CdO (Fm-3m)
functional: rev-vdW-DF2
calculated band gap: 0.00 eV
observed: optical gap = 2.1 eV (mostly optical data, may exceed electronic gap)

Bi7O5F11 (C2)
functional: optB88-vdW
lattice constant a: 13.551 Å
lattice constant b: 5.567 Å
lattice constant c: 9.252 Å
cell angle β: 95.89 degrees
observed: a = 13.524, b = 5.529, c = 9.189 Å (293 K, powder X-ray diffraction, on the paper's own axes)

Ca4GdO(BO3)3 (GdCOB) (Cm, No. 8)
functional: r²SCAN0
remark: in its own antiferromagnetic order
net moment: 0.00 μB per atom

alunite (Al3H6KO14S2)
functional: PBE
lattice constant a: 7.074 Å
lattice constant c: 17.734 Å
observed: a = 6.982, c = 17.32 Å (alunite)

CuSiO3·H2O dioptase
functional: LDA
lattice constant a: 14.379 Å
lattice constant c: 7.627 Å
observed: a = 14.566, c = 7.778 Å (diffraction)

AlNiY (P-62m, No. 189)
functional: B3LYP
energy of formation: -0.72 eV per atom

geversite (platinum diantimonide)
functional: vdW-DF2
lattice constant a: 6.815 Å
observed: a = 6.43 Å (cubic)

β-potassium chromate
functional: r2SCAN
lattice constant a: 7.633 Å
lattice constant b: 5.860 Å
lattice constant c: 10.346 Å
observed: a = 5.92 Å (oP28, on the paper's own axes)